Calculated properties

* Zn3 Zr1 (P6$_{3}$/mmc, No. 194): r2SCAN calculated band-gap energy 0.00 eV
* Ge2 Hf3 (P4/mbm, No. 127): r2SCAN calculated band-gap energy 0.00 eV [experimental value: band gap 0 eV (metallic, no gap)]
* MgZnGe (Pnma): r²SCAN+rVV10 calculated band-gap energy 0.00 eV
* Ag1 Rh5 Zn6 (Immm, No. 71): r2SCAN calculated band-gap energy 0.00 eV